Simulation summary

| Crystal | Symmetry | Theory | Remark | Volume per atom [A^3/atom] | lab value |
|---|---|---|---|---|---|
| LuCoC2 | Amm2 | BLYP | - | 12 | - |
| CaAl2Si2O7(OH)2·H2O | Cmcm | hybrid DFT (HSE06) | - | 9 | volume 8.88 Å³/atom (295 K, diffraction) |
| barium orthotitanate (Ba2TiO4) | P2_1/c | PBE+D3 | - | 18 | volume 17.65 Å³/atom (diffraction) |
| fcc iridium | Fm-3m | revPBE+D3 | - | 14 | volume 14.15 Å³/atom (diffraction) |
| delta′-LiAl3 | - | DFT (LDA) | - | 16 | - |
| Heusler Co2TiSi | - | r2SCAN+D4 | - | 12 | - |
| orthorhombic perovskite samarium scandate | - | AM05 | - | 13 | volume 12.70 Å³/atom (diffraction) |
| rhombohedral titanium trifluoride | R-3c | LAK | - | 14 | volume 14.53 Å³/atom (diffraction) |
| SmPd2Al3 | P6/mmm | MS2 | - | 18 | volume 17.76 Å³/atom (diffraction) |
| D022 VPt3 | - | BLYP | - | 16 | volume 14.58 Å³/atom (diffraction) |
| Tl6SI4 | P4/mnc | OFR2 | - | 36 | volume 36.69 Å³/atom (293 K, diffraction) |
| FLiBe (Li2BeF4) | R-3 | optB88-vdW | - | 11 | volume 10.82 Å³/atom (diffraction) |
| HoPt3 | Pm-3m | r2SCANh | - | 17 | volume 16.71 Å³/atom (diffraction) |
| AlTi4N3 | P6_3/mmc | r2SCAN+rVV10 | - | 11 | volume 11.33 Å³/atom (diffraction) |
| α-Zn3P2 | P42/nmc | PET-OMat (a learned potential that was trained on PBE), at its own relaxed structure and not DFT's | - | 19 | volume 18.59 Å³/atom (diffraction) |
| A15 Nb3Al | Pm-3n | r2SCANh | - | 17 | - |
| Sc5Pb3 | P63/mcm | DFT-PBE | - | 25 | volume 23.90 Å³/atom (diffraction) |
| spinel MnFe2O4 | Fd-3m | r2SCAN+U | - | 11 | volume 10.96 Å³/atom (diffraction) |
| tetragonal sodium thiophosphate | P-42_1c | BEEF-vdW | - | 22 | volume 21.44 Å³/atom (300 K, diffraction) |
| Y2Mo4O15 | P2_1/c | HSE06+D3 | D3 may have made this false | 15 | volume 15.79 Å³/atom (293 K, diffraction) |
| Ba2In2Se5 | Pbca | vdW-DF2 | - | 35 | volume 30.57 Å³/atom (diffraction) |
| D023 HfAl3 | I4/mmm | SCAN | - | 17 | - |
| AlB2-type zirconium diboride | - | r2SCANh | - | 10 | volume 10.18 Å³/atom (diffraction) |
| olivine magnesium orthosilicate | - | hybrid DFT (HSE06) | - | 10 | volume 10.34 Å³/atom (diffraction) |